Calculated properties

- NaMgSb (sodium magnesium antimonide) in No. 129: HSE06 hybrid DFT calculated band gap 1.60 eV
- Hf3Ni3Ga intermetallic in No. 63: r2SCAN+rVV10 formation energy -0.49 eV/atom
- Ba3CaBr8 (barium calcium bromide) in No. 215: r2SCAN+rVV10 formation energy -2.44 eV/atom
- GaGe4SCl in No. 160: vdW-DF3-opt2 density 4.21 g/cm³, states at Fermi level 0.018 per eV per atom
- CsZnSb (cesium zinc antimonide) in No. 194: optB86b-vdW net magnetic moment 0.00 μB/atom
- Ac2Ge3O9 in No. 197: r2SCAN meta-GGA density 7.34 g/cm³, energy above competing phases 81 meV/atom, cohesive energy 5.69 eV/atom
- K2Ga2As2O7 in No. 44: r2SCAN+rVV10 volume 17.7 Å³/atom
- NaB2PO6 in No. 4: r2SCAN meta-GGA density 2.73 g/cm³, cohesive energy 5.84 eV/atom
- NdAgPo2 in No. 19: r2SCAN meta-GGA volume 33.8 Å³/atom
- AgI2Cl in No. 36: HSE06 hybrid DFT calculated least direct gap 1.74 eV
- Li2BAsO4 in No. 9: r2SCAN meta-GGA volume 13.5 Å³/atom
- Cs2S2O5 in No. 15: HSE06 hybrid DFT calculated band gap 5.99 eV
- Na2BeTe2 (sodium beryllium telluride) in No. 72: r2SCAN+rVV10 calculated Kane energy of the transition across the least direct gap 0.00 eV
- zircon-type LuPO4: r2SCAN, quasi-harmonic to first order mean linear thermal expansion at 300 K by r2SCAN 4.8 10⁻⁶/K, mean linear thermal expansion from 300 to 1000 K by r2SCAN 5.9 10⁻⁶/K, mean Grüneisen parameter at 300 K by r2SCAN 0.93, thermal pressure coefficient at 300 K by r2SCAN 2.22 MPa/K, thermal expansion along a at 300 K by r2SCAN 4.6 10⁻⁶/K, thermal expansion along b at 300 K by r2SCAN 4.6 10⁻⁶/K; vs experiment: linear thermal expansion coefficient = 6.2 10⁻⁶/K (zircon, 293 to 1273 K, dilatometer), linear thermal expansion coefficient = 6 10⁻⁶/K (in the basal plane, 298 to 1273 K, high-temperature powder XRD)
- Sn3F8 (tin fluoride) in No. 14: HSE06 hybrid DFT calculated least direct gap 4.65 eV
- TiBeSi (titanium beryllium silicide) in No. 109: r2SCAN meta-GGA formation energy -0.50 eV/atom
- CsPbPSe4 in No. 62: r2SCAN+rVV10 lowest optical vibration -33 cm⁻¹, highest vibration at Γ, with the longitudinal shift 453 cm⁻¹
- Ca2Zn2I (calcium zinc iodide) in No. 194: r2SCAN meta-GGA phonon-limited resistivity at 300 K along the best direction 22.30 μΩ cm, ratio of the highest to the lowest resistivity by direction 32.82, phonon-limited resistivity at 77 K by Ziman's formula in r2SCAN 6.07 μΩ cm, rise of the phonon-limited resistivity with temperature at 300 K in r2SCAN 0.351 % per K, Drude lifetime of the electrons at 300 K in r2SCAN 11.4 fs, plasma energy in r2SCAN 3.62 eV
- LuO (lutetium oxide) in No. 225: r2SCAN meta-GGA formation energy -2.83 eV/atom
- Hf2ZnB2 (hafnium zinc boride) in No. 65: r2SCAN meta-GGA density 11.34 g/cm³, energy above competing phases -8 meV/atom, cohesive energy 6.06 eV/atom, states at Fermi level 0.19 per eV per atom
- ThBr2Cl2 in No. 12: r2SCAN+rVV10 calculated Kane energy of the transition across the least direct gap 0.00 eV
- AgAu4 intermetallic in No. 87: r2SCAN meta-GGA formation energy -0.04 eV/atom
- Rh3S8 (rhodium sulfide) in No. 148: r2SCAN meta-GGA formation energy -0.49 eV/atom
- Zr2P3Se in No. 99: r2SCAN+rVV10 formation energy -1.20 eV/atom